Q: What does PET-OMat-S (machine-learned potential) give for ordered InP0.25As0.25Sb0.5 [Amm2]?
A: The shear modulus (VRH average) is 21.73 GPa, the E_VRH is 55.66 GPa, the maximum zone-centre phonon frequency ω_max of the modelled cell is 261.6 cm-1, the Poisson's ratio (Hill) is 0.281, the Vickers hardness (empirical model) is 3.281 GPa and the polycrystalline P-wave velocity is 3.696 km/s.

Task: estimate the DFT (PBEsol) result for In1 Pd3 [P63/mmc].
Answer: E_form -0.45 eV per atom
When In1 Pd3 (I4/mmm) is measured, the formation enthalpy is -212.6 kJ/mol (powder, 320 K, liquid-tin solution calorimetry).

Q: What does MACE-MPA-0 (machine-learned potential) give for Cl2 Co2 O4 Sr3 [I4/mmm]?
A: The minimum optical phonon frequency ω_min at the Γ point (imaginary modes negative) is 56.98 cm-1.

Q: What does HSE06 hybrid DFT give for a neutral P vacancy (site 6 of 7) in Ga4B3P7 [Cm] (42-atom cell, from the pure elements) (remark: doubtful: it includes the strain energy of another functional's geometry)?
A: The formation energy is 3.01 eV.

Task: estimate the HSE06 hybrid DFT result for Co2 W1 [Fd-3m].
Answer: V/N 12.5 A^3/atom

Task: estimate the DFT (PBEsol) result for a Ru-for-Al substitution in B20 PtAl [P213] (1-in-16 replacement).
Answer: density of electronic states g(E) within roughly 0.4 eV on either side of the Fermi level 0.374 states/eV per atom

Q: What does rVV10 give for a Se-for-S substitution (site 1 of 2) in As1 S1 [P212121] (1-in-16 replacement)?
A: The substitution energy is 0.29 eV.

Task: estimate the r2SCAN meta-GGA result for the (10-11) surface of RhPt [R-3m] (4.7 Å film).
Answer: density of electronic states g(E) within roughly 0.2 eV on either side of the Fermi level 1.714 states/eV per atom

Task: estimate the DFT-LDA result for Ca1 Ni1 Rh1 Si2(100) surface [I-4m2] (7.9 Å thick layer).
Answer: theoretical electronic band gap 0.00 eV

Q: What does DFT-LDA give for a (001) film of FeF2 (about 10 Å thick, with Br for the outermost F)?
A: The highest spin moment of any atom is 3.676 μ_B.

Q: What does MACE-MPA-0 (machine-learned potential) give for Ge2 Ni1 Y1(001) surface [Cmcm] (6.2 Å thick layer)?
A: The E_surf is 1.04 J m⁻².

Task: estimate the HSE06 hybrid DFT result for Ti2NbRu3 [P4/mmm] (remark: doubtful: it includes the strain energy of another functional's geometry).
Answer: E_form -0.80 eV per atom

Q: What does SOGGA11 give for a neutral missing N atom (site 1 of 4) in In1 N3 Sc2 [Pmmm] (24-atom supercell)?
A: The theoretical width of the largest electronic gap close to EF is 0.378 eV and the theoretical E_LUMO − E_HOMO is 0.000 eV.

Task: estimate the r²SCAN0 result for Br2 Co1 H4 O2 [C2/m] (remark: doubtful).
Answer: theoretical width of the largest electronic gap close to EF 5.490 eV

Q: What does r2SCAN meta-GGA give for a Br-for-S substitution in a sheet of Hf1 S1 Te1 (with 8.33% bromine)?
A: The density of electronic states g(E) within roughly 0.4 eV on either side of the Fermi level is 0.247 states/eV per atom.

Q: What does r2SCAN meta-GGA give for a Ga-for-Cd substitution in chalcopyrite CdSnP2 (1-in-8 replacement)?
A: The substitution energy is 0.44 eV.

Q: What does r2SCAN meta-GGA give for Ni3 Sn2(10-11) surface [R-3m] (4.4 Å thick layer)?
A: The density of electronic states g(E) within roughly 0.2 eV on either side of the Fermi level is 1.039 states/eV per atom.

Task: estimate the DFT-LDA result for a slab cut parallel to the (101) plane of As2 Ta1 (roughly 10 Å in thickness, outermost As sites occupied by Ge).
Answer: density of electronic states g(E) within roughly 0.2 eV on either side of the Fermi level 0.414 states/eV per atom

Q: What does DFT (PBEsol) give for Pb1 Te4 Y2 [C2/m]?
A: The bulk modulus K is 33 GPa.

Q: What does PET-OMat-S (machine-learned potential) give for ordered Sc0.1Ga0.1Al0.8N [C2/m]?
A: The shear modulus (VRH average) is 174.8 GPa, the E_VRH is 423.1 GPa, the maximum zone-centre phonon frequency ω_max of the modelled cell is 773.0 cm-1, the energy relative to the composition-weighted average of GaAl4N5 and ScAl4N5 in their Immm forms is -5.841 meV per atom, the Poisson's ratio (Hill) is 0.210 and the polycrystalline P-wave velocity is 10.41 km/s.

Task: estimate the HISS result for Ir3 Mg1 V2(101) surface [P4/mmm] (8.2 Å thick layer) (remark: doubtful: it includes the strain energy of another functional's geometry).
Answer: E_surf 2.41 J m⁻²

Task: estimate the HSEsol result for Co4 Ga1 Mn3(100) surface [I4/mmm] (7.9 Å thick layer).
Answer: magnetic moment 2.25 Bohr magnetons per atom

Task: estimate the DFT (PBEsol) result for Cd1 O3 Zn2 [Cmc21].
Answer: V/N 13.0 A^3/atom

Q: What does PET-OMat-S (machine-learned potential) give for Ir2 Pd1 Ti3(101) surface [P4/mmm] (11.1 Å thick layer)?
A: The E_surf is 2.11 J m⁻².

Q: What does HSE03 give for Ca1 Cl2 Cs2 I2(100) surface [I4/mmm] (10.8 Å thick layer)?
A: The valence band maximum below the vacuum level is 5.96 eV.

Task: estimate the AM05 result for Ni1 Pd1 Si2 [P4mm].
Answer: density of electronic states g(E) within roughly 0.4 eV on either side of the Fermi level 0.294 states/eV per atom and energy relative to the composition-weighted average of NiSi and PdSi in their Pmmn forms 41.67 meV per atom

Task: estimate the r2SCAN meta-GGA result for Si substituting for In (site 2 of 2) in Sc4In3N7 [Immm] (1 in 6).
Answer: theoretical width of the largest electronic gap close to EF 1.766 eV and theoretical E_LUMO − E_HOMO 0.000 eV

Task: estimate the DFT-LDA result for a neutral Ga vacancy (site 2 of 3) in ZnGa8Al2 [P4/mmm] (33-atom cell, from the pure elements) (remark: doubtful: it includes the strain energy of another functional's geometry).
Answer: formation energy 0.33 eV

Task: estimate the r2SCAN meta-GGA result for Co2 Cu3 Ni6 Ru4 [C2/m] (remark: doubtful: it includes the strain energy of another functional's geometry).
Answer: E_form 0.11 eV per atom

Q: What does HSE06 hybrid DFT give for a C-for-N substitution in Al3 N1 P2 [Imm2] (1-in-9 replacement) (remark: doubtful: it includes the strain energy of another functional's geometry)?
A: The substitution energy is 3.24 eV.

Task: estimate the vdW-DF-cx result for W3S2Te2Se2 [Imm2] (remark: doubtful: it includes the strain energy of another functional's geometry).
Answer: E_form -0.50 eV per atom

Q: What does r²SCAN+SOC give for a Li-for-Cu substitution in Cu2 O3 Sr1 [Cmmm] (1-in-12 replacement)?
A: The density of electronic states g(E) within roughly 0.4 eV on either side of the Fermi level is 0.289 states/eV per atom.